Computed values

* K2PtAs2 (Cmmm): optB86b-vdW average volume per atom 27 Å³ per atom
* KRuN (P4/nmm): r2SCAN+rVV10 heat of formation 0.2 eV atom⁻¹
* LiSrBO3 (C2/m): hybrid DFT (HSE06) heat of formation -2.7 eV atom⁻¹
* KH3F4 (R-3c): DFT (r2SCAN) heat of formation -2.1 eV atom⁻¹ [experiment: formation enthalpy -1577 kJ/mol, or -2.043 eV/atom (298.15 K, National Bureau of Standards evaluated thermochemical data)]
* FeOF (iron(III) oxyfluoride) (No. 31): r2SCAN+U calculated smallest direct band-gap energy E<sub>g</sub>,dir 2.88 eV
* MoO3 (Pm): hybrid DFT (HSE06) calculated smallest direct band-gap energy E<sub>g</sub>,dir 1.23 eV [experiment: MoO3 (orthorhombic alpha-MoO3, Pnma): smallest direct gap 3.2 eV (nanostructure, diffuse reflectance spectroscopy)]
* BiF<sub>6</sub>Tl (No. 166): DFT (r2SCAN) average volume per atom 17 Å³ per atom
* Tl2HgGeSe4 (I-42m): a fit to the RPA's screening (on r2SCAN's bands) inverse range of the dielectric screening 1.20 Å⁻¹
* Mo<sub>2</sub>NZn (No. 194): DFT-PBE heat of formation -0.1 eV atom⁻¹
* CsLi3Hg2S4 (I-4m2): DFT (r2SCAN) average volume per atom 23 Å³ per atom
* InNa<sub>5</sub>O<sub>4</sub> (No. 59): hybrid DFT (HSE06) calculated smallest direct band-gap energy E<sub>g</sub>,dir 3.31 eV
* LaRu4P12 (Im-3): DFT (r2SCAN) D<sub>calc</sub> 5.75 g/cc, E<sub>hull</sub> (compound itself excluded from the hull) -9 meV/atom, cohesive energy 4.88 eV atom⁻¹, Fermi-level density of states 0.26 per eV per atom
* Cl<sub>2</sub>CrF (No. 71): r2SCAN+U heat of formation -1.9 eV atom⁻¹
* thortveitite-type manganous pyrophosphate: r2SCAN+U modulus of rigidity (G) 53 GPa, Young modulus 139 GPa
* Co2NiPt (I-4): DFT (r2SCAN) maximum atomic magnetic moment μ<sub>max</sub> 2.06 μ_B, volume magnetization μ<sub>0M</sub> 1.20 T, magnitude of the spin polarisation P at the Fermi energy 72 %, energetic preference for ferromagnetism over the lowest-lying alternative ordering 89 meV per magnetic atom
* IrLaLiMgO<sub>6</sub> (No. 146): DFT (r2SCAN) calculated smallest direct band-gap energy E<sub>g</sub>,dir 0.69 eV